{"compound": "CdP4 (cadmium tetraphosphide)", "space_group": "P4_12_12", "method": "r²SCAN", "orientationally averaged effective hole mass (harmonic average) [m_e]": 1.283}
{"compound": "Ge3SnS2Te2", "space_group": "P4/mmm", "system": "at 2 GPa", "method": "GGA-PBEsol", "mean atomic volume [Å³/atom]": 23}
{"compound": "TaSnS2Se2", "system": "sheet", "method": "MS2", "electronic DOS in a window of about ±0.2 eV centered on the Fermi energy [states/eV per atom]": 0.410}
{"compound": "cubic mercuric fluoride", "system": "at 2.5 GPa", "method": "GGA-PBEsol", "theoretical band gap [eV]": 0.8}
{"compound": "wurtzite cadmium telluride", "space_group": "P6_3mc", "method": "HSE06@PBE", "theoretical lowest direct bandgap [eV]": 1.505, "measured": "CdTe (P63mc): band gap = 1.47 eV (film, UV-Vis absorption)"}
{"compound": "Ga2AlInAs3Sb", "space_group": "Pmm2", "method": "GGA-PBEsol", "electronic DOS in a window of about ±0.2 eV centered on the Fermi energy [states/eV per atom]": 0.015}
{"compound": "ZnBi2O6", "space_group": "P4_2/mnm", "system": "+1% biaxial strain in the (001) plane", "method": "GGA-PBE", "mean atomic volume [Å³/atom]": 14}
{"compound": "LiFeH4", "space_group": "Cmmm", "method": "WC", "mean atomic volume [Å³/atom]": 7}
{"compound": "ordered NiSi0.25Ge0.75", "space_group": "Pm", "method": "optB88-vdW", "mean atomic volume [Å³/atom]": 14}
{"compound": "SnMoS4", "space_group": "P-6m2", "system": "+1.2% biaxial strain in the (0001) plane", "method": "rev-vdW-DF2", "E_strained − E_unstrained [meV/atom]": 3.826, "average in-plane stress (σ_xx + σ_yy)/2 (tensile > 0) [GPa]": 2.580}
{"compound": "Fe3Ga3N4Cl4", "space_group": "Imm2", "system": "+2.4% biaxial strain in the (001) plane, other dimensions held", "method": "GGA-PBEsol", "theoretical band gap [eV]": 0.0}
{"compound": "CoF2 (cobalt(II) fluoride)", "space_group": "P4_2/mnm", "method": "GGA-PBE", "Hill shear modulus [GPa]": 32.89, "Young's modulus (Voigt–Reuss–Hill average) [GPa]": 89.23, "largest single-site spin moment (m_max) [μB]": 2.647, "Poisson's ratio (Hill)": 0.356, "polycrystalline P-wave velocity [km s⁻¹]": 5.733, "measured": "shear modulus = 39.2 GPa (single crystal, Voigt-Reuss-Hill average of measured single-crystal constants), ordered moment = 2.57 μB (rutile, powder, for Co, neutron diffraction), Poisson's ratio = 0.347 (rutile, 298 K, Hill average from single-crystal elastic constants, ultrasonic pulse), longitudinal speed of sound = 5.44 km/s (rutile, polycrystal)"}
{"compound": "B2 InY", "space_group": "Pm-3m", "system": "on the lattice of MgY", "method": "rSCAN", "theoretical band gap [eV]": 0.0}
{"compound": "InSc2AlS6", "space_group": "R3", "method": "GGA-PBEsol", "formation energy per atom [eV per atom]": -1.3}
{"compound": "GeSi2N4", "space_group": "P2_1/m", "system": "+1.6% biaxial strain in the (001) plane, other dimensions held", "method": "HSE06@PBE", "theoretical band gap [eV]": 4.6}
{"compound": "MnNiCo2", "space_group": "P4mm", "method": "MEAM (force field)", "mean atomic volume [Å³/atom]": 11}
{"compound": "HfZrO4", "space_group": "Pmn21", "system": "at 20 GPa", "method": "GGA-PBE", "mean atomic volume [Å³/atom]": 12}
{"compound": "Y2HfTiO7", "space_group": "C2/m", "system": "C2/m order with 100% unlike pairs", "method": "GGA-PBE", "remark": "doubtful", "conduction-band effective mass [m_e]": 3.19}
{"compound": "NbFeCo3Cu3", "space_group": "P-4m2", "system": "-2.4% uniaxial strain along [001]", "method": "GGA-PBEsol", "net magnetization [μ_B/atom]": 0.6}
{"compound": "SiCN2H5BrCl2", "space_group": "Pmm2", "system": "at 2 GPa", "method": "rev-vdW-DF2", "mean atomic volume [Å³/atom]": 14}
{"compound": "SnGeS3Se", "space_group": "P1", "system": "+3% biaxial strain in the (001) plane", "method": "rSCAN", "remark": "doubtful", "orientationally averaged effective hole mass (harmonic average) [m_e]": 0.675}
{"compound": "GeSe2 (germanium diselenide)", "space_group": "I-42d", "method": "GGA-PBE", "lattice parameter a [Å]": 6.071, "c lattice constant [Å]": 9.647, "mass density [g cm⁻³]": 4.308, "mean nearest-neighbor separation [Å]": 2.401, "measured": "a = 5.731, c = 9.691 Å (powder X-ray diffraction); GeSe2 (amorphous): density = 4.16 g/cm³ (293 K)"}
{"compound": "Sb2AsPO8", "system": "two-dimensional (2D) nanosheet", "method": "GGA-PBEsol", "theoretical lowest direct bandgap [eV]": 3.436}
{"compound": "La3In", "space_group": "P6_3/mmc", "method": "PET-OMat-S (machine-learned potential)", "mean atomic volume [Å³/atom]": 33, "measured": "La3In (Pm-3m): volume = 32.88 Å³/atom (diffraction)"}
{"compound": "rutile vanadium dioxide", "space_group": "P4_2/mnm", "method": "GGA-PBEsol", "mean atomic volume [Å³/atom]": 10, "measured": "volume = 9.77 Å³/atom (diffraction)"}
{"compound": "ordered Sc0.5Al0.5N", "space_group": "P3m1", "system": "at 15 GPa", "method": "GGA-PBEsol", "remark": "without LO-TO splitting", "highest optical phonon frequency at Γ [1/cm]": 736}
{"compound": "Zn2SSe", "space_group": "P3m1", "method": "LAK", "theoretical lowest direct bandgap [eV]": 2.330}
{"compound": "ordered Ge0.25Si0.75O2", "space_group": "Immm", "method": "GGA-PBEsol", "mean atomic volume [Å³/atom]": 8}
{"compound": "CsLiTa2O6", "space_group": "Fm-3m", "method": "GGA-PBEsol", "mass density [g cm⁻³]": 7.629, "mean nearest-neighbor separation [Å]": 2.178, "lattice parameter a [Å]": 8.044, "Cs-site bond length averaged over the 12 nearest neighbours [Å]": 2.844}
{"compound": "ordered Mg0.75Cd0.25F2", "space_group": "Cmmm", "system": "+3% uniaxial strain along [100]", "method": "GGA-PBEsol", "lattice parameter a [Å]": 6.897, "lattice constant b [Å]": 6.784, "c lattice constant [Å]": 6.284, "mass density [g cm⁻³]": 3.810, "mean nearest-neighbor separation [Å]": 2.031, "shortest Mg–X distance (X in the first shell) [Å]": 2.009}
{"compound": "HfZrS2Se2", "space_group": "P-3m1", "system": "+2% biaxial strain in the (0001) plane", "method": "GW (G0W0 from PBE)", "theoretical band gap [eV]": 0.9}
{"compound": "ZrHf2N4", "space_group": "Pm", "method": "GGA-PBE", "mean atomic volume [Å³/atom]": 16}